At the PET-OMat-S (machine-learned potential) level, Ge4 Nb3 V1 Y2 [C222] shows a formation energy from the elements of -0.6 eV/atom.
At the r2SCAN meta-GGA level, Co6 Ge6 Ti1 [P6/mmm] shows a volume per atom of 13 Å^3/atom.
At the MACE-MPA-0 (machine-learned potential) level, LiNbO3-type ZnTiO3 [R3c] shows a volume per atom of 11 Å^3/atom.
According to CHGNet 0.3.0+D3(BJ) (machine-learned potential), C₁₆H₂₀S₂ [P-1] (under 2 GPa pressure) (remark: without LO-TO splitting) has a top zone-centre optical mode of 3146 cm^-1.
As measured, unstrained O2 Se1 (P42/mbc) has a volume of 14.75 Å³/atom (286 K, diffraction). According to MACE-MPA-0+D3(BJ) (machine-learned potential), O2 Se1 [Pmc2₁] (ε_biax = +1.5% in the (100) plane) has a volume per atom of 15 Å^3/atom.
According to DFT-LDA, As1 Sb1 Zn1 [P3m1] (ε_biax = -3% in the (0001) plane) has a calculated bandgap of 0.0 eV.
According to HSE06 hybrid DFT, Fe2 Ni1 O6 Ti1 [R3] has a net spin moment of 0.4 Bohr magnetons per atom.
At the EV93 level, Cd2 O4 Ti1 [P4₃22] shows a calculated lowest direct band-gap energy E_dir of 2.340 eV.
According to SevenNet-0 (machine-learned potential), WCrNi6 [Pmm2] (+2% uniaxial strain along [010]) has a strain energy of 2.999 meV/atom and a tension-positive uniaxial stress of 4.053 GPa.
Experimentally, Na1 S2 Ti1 (R-3m) at ambient pressure has a volume of 17.87 Å³/atom (diffraction). At the revTPSS level, Na1 S2 Ti1 [P-3m1] (under 10 GPa pressure) shows a volume per atom of 16 Å^3/atom.
At the r2SCAN meta-GGA level, RuSi2 [Immm] shows a volume per atom of 14 Å^3/atom.
According to r²SCAN+D3(BJ), Al2 Te3 [I4₁md] has a conduction-band effective mass of 0.39 m₀.
According to DFT (PBEsol), Ca1 Pb2 S3 [I4/mmm] (remark: doubtful) has a low-frequency dielectric constant of 51.
At the N12 level, Co6 Ir1 Pt5 [Cmmm] shows a net spin moment of 1.1 Bohr magnetons per atom.
At the SevenNet-l3i5 (machine-learned potential) level, Ba1 Ni1 Sn2 [Cmcm] shows a volume per atom of 27 Å^3/atom.
According to r2SCAN meta-GGA, Hg4 Mg2 S1 Se5 [P1] has a conduction-band effective mass of 0.06 m₀.
In the lab, unstrained Cu1 O3 Si1 (dehydrated dioptase, R-3) shows a band gap of 3.52 eV (powder, 300 K, UV-VIS reflectance). At the AM05+SOC level, Cu1 O3 Si1 [Pmma] ((001)-plane biaxial strain: -2.4%, cell clamped out of plane) (remark: not the ground state) shows a calculated bandgap of 0.1 eV.
According to r2SCAN meta-GGA, F3 O3 S1 Tl3 [R3] has an onset energy of strong light absorption (abs. coeff. 10/μm) of 2.478 eV, a reflectance at 589 nm of 11.87 %, an index of refraction at 589 nm of 2.051, an extinction coefficient κ (λ = 589 nm) of 0.000, an index of refraction at 193 nm of 1.988 and an extinction coefficient κ (λ = 193 nm) of 0.649.
At the r²SCAN+rVV10 level, Nb2 S1 Se1 Te2 [P3m1] shows a DOS within ~0.4 eV of EF of 0.729 states/eV per atom.
According to r2SCAN meta-GGA, Co1 Ge1 Pt3 Si3 [Pm] (ε_biax = -0.8% in the (010) plane) has a DOS within ~0.2 eV of EF of 0.266 states/eV per atom, a strain energy of 1.527 meV/atom and an average in-plane normal stress (+ tensile, − compressive) of -2.141 GPa.
At the DFT-LDA level, C1 Se2 [P4₂/mnm] (under 1 GPa pressure) shows a calculated bandgap of 1.4 eV.
At the r²SCAN+D3(BJ) level, Mo1 Nb2 Te6 [C2/m] (ε_biax = -1% in the (100) plane) (remark: doubtful) shows a DOS within ~0.2 eV of EF of 0.315 states/eV per atom.
At the DFT (PBEsol) level, Co6 Ni1 Sn2 Ta2 [P3m1] shows a formation energy from the elements of 0.0 eV/atom.
According to HSE06+D3, C₆H₁₄N₄O₆ [P2₁/c] ((100)-plane biaxial strain: +4.5%, cell clamped out of plane) has a calculated lowest direct band-gap energy E_dir of 4.837 eV, a strain energy of 3.289 meV/atom and an average in-plane normal stress (+ tensile, − compressive) of 1.562 GPa.